Calculated properties

PBEsol run on Cu1 K1 S3 U1 (space group Cmcm), +1.5% uniaxial strain parallel to [001] finished: lattice constant a = 3.876 Å, lattice parameter b = 13.81 Å, cell parameter along the c axis = 10.26 Å, ρ_calc = 5.286 g cm⁻³, mean NN distance = 2.506 Å, shortest Cu nearest-neighbour distance = 2.284 Å [experimental value: Cu1 K1 S3 U1 (Cmcm): a = 3.971, b = 13.894, c = 10.29 Å (293 K, diffraction, on the paper's own axes)]